Formula & Space group & Case & Method & V/N [Å3/atom] & lab value \\
\hline
monoclinic calcium aluminum oxide CaAl$_2$O$_4$ & P2$_1$/m & - & r2SCAN & 10 & CaAl2O4 (P21/c): volume 12.73 Å³/atom (diffraction) \\
orthorhombic RaSbO$_2$I & Cmcm & - & r2SCAN+rVV10 & 26 & - \\
monoclinic rubidium sodium cadmium oxide RbNaCdO$_2$ & C2/c & - & r2SCAN & 18 & - \\
Rh2CuZn3 & Cmmm & - & r2SCAN & 13 & - \\
triclinic SbI$_3$Br$_2$Cl$_6$ & P-1 & - & r2SCAN+rVV10 & 33 & - \\
orthorhombic BeB$_2$C$_2$ & Pmmn & - & r2SCAN+rVV10 & 8 & - \\
tetragonal gadolinium cobalt carbide GdCoC & P4$_2$/mmc & - & r2SCAN & 16 & - \\
hexagonal Sc$_6$AsTe$_2$ & P-62m & no spin & r2SCAN & 22 & - \\
spinel Cr$_2$CoO$_4$ & - & - & r2SCAN & 10 & volume 10.34 Å³/atom (diffraction) \\
cubic gadolinium copper antimonide Gd$_3$Cu$_3$Sb$_4$ & I-43d & - & r2SCAN & 22 & - \\
hexagonal lutetium rhodium boride LuRh$_3$B$_2$ & P6/mmm & - & r2SCAN & 13 & - \\
Ba2TaO4 & I4/mmm & - & r2SCAN & 16 & - \\
trigonal lithium silver iodide LiAgI$_2$ & P3m1 & - & r2SCAN & 34 & - \\
orthorhombic calcium vanadium oxide CaV$_2$O$_5$ & Pmmn & - & r2SCAN & 12 & - \\
hexagonal lithium tantalum oxide LiTaO$_2$ & P6$_3$/mmc & - & r2SCAN & 9 & - \\
LiSiBO4 & I-4 & - & r2SCAN & 9 & volume 9.29 Å³/atom (diffraction) \\